Computed values

formula	symmetry	system	measured	functional	result
TiHf2S5Se	Cm, #8	ε_[100] = +4.5%, uniaxial	-	r²SCAN+D3(BJ)	cell parameter a 13.83 Å; b lattice parameter 3.577 Å; c 8.511 Å; calculated density 5.300 g/cc; avg. NN distance rNN 2.496 Å; minimum distance from Se to its nearest neighbors 2.581 Å
Ni2PtFe	P4/mmm, #123	-	-	r2SCAN	cell parameter a 3.660 Å; c 3.660 Å; calculated density 12.47 g/cc; avg. NN distance rNN 2.588 Å
ordered Sn0.125Ge0.125Si0.75	Amm2, #38	-	-	r2SCAN	cell parameter a 3.958 Å; b lattice parameter 7.931 Å; c 11.24 Å; calculated density 3.388 g/cc; avg. NN distance rNN 2.394 Å
ordered Mg0.5Hg0.5O	R-3m, #166	16 GPa	-	HSE06	cell parameter a 3.040 Å; c 17.81 Å; calculated density 8.979 g/cc; avg. NN distance rNN 1.970 Å; dilatation ΔV/V -11.97 %
ordered Cs0.25K0.75Cl	Cmmm, #65	+1.5% (010) biaxial strain	-	HSE06	cell parameter a 9.408 Å; b lattice parameter 13.01 Å; c 4.679 Å; calculated density 2.273 g/cc; avg. NN distance rNN 3.212 Å; minimum distance from Cl to its nearest neighbors 3.136 Å
BaLaZn2Si2	P-3m1	+1% biaxial strain in the (0001) plane	-	r2SCAN	cell parameter a 4.314 Å; c 9.287 Å; calculated density 5.138 g/cc; avg. NN distance rNN 2.794 Å; minimum distance from La to its nearest neighbors 3.248 Å; maximum first-shell La–neighbour separation r_max 3.267 Å
Be2FrBO3F2	R32, #155	-	-	r2SCAN	cell parameter a 4.464 Å; c 22.02 Å; calculated density 4.428 g/cc; avg. NN distance rNN 1.629 Å; minimum distance from Fr to its nearest neighbors 3.028 Å; maximum first-shell Fr–neighbour separation r_max 3.028 Å
Cu3SbS4	P-43m, #215	-	Cu3SbS4 (famatinite, I-42m): density 4.52 g/cm³ (given as specific gravity)	r2SCAN	cell parameter a 5.373 Å; calculated density 4.717 g/cc; avg. NN distance rNN 2.308 Å; minimum distance from Cu to its nearest neighbors 2.286 Å; maximum first-shell Cu–neighbour separation r_max 2.286 Å
VSi2	Fddd, #70	-1.5% (100) biaxial strain	unstrained VSi2 (hexagonal, P6222): density 4.5 g/cm³	r2SCAN	cell parameter a 4.531 Å; b lattice parameter 7.840 Å; c 8.239 Å; calculated density 4.861 g/cc; avg. NN distance rNN 2.430 Å; minimum distance from V to its nearest neighbors 2.451 Å
FeBaO3	Pm-3m, #221	-	a = 3.97 Å (cubic perovskite, powder); FeBaO3 (perovskite type): density 6.303 g/cm³ (X-ray cell volume)	PBEsol	cell parameter a 3.884 Å; calculated density 6.832 g/cc; avg. NN distance rNN 2.103 Å; minimum distance from O to its nearest neighbors 1.942 Å; maximum first-shell O–neighbour separation r_max 1.942 Å
ordered Sc0.5Al0.5N	P4/nmm, #129	1.5 GPa	-	HSE06	cell parameter a 3.067 Å; c 8.409 Å; calculated density 4.196 g/cc; avg. NN distance rNN 2.001 Å; minimum distance from Al to its nearest neighbors 1.918 Å; maximum first-shell Al–neighbour separation r_max 2.169 Å
ordered Sn0.5Si1.5C3	Cm, #8	10 GPa	-	r2SCAN	cell parameter a 17.04 Å; b lattice parameter 2.806 Å; c 4.301 Å; calculated density 4.590 g/cc; avg. NN distance rNN 1.720 Å; average nearest-neighbor distance at the 4-coordinate Sn site 2.431 Å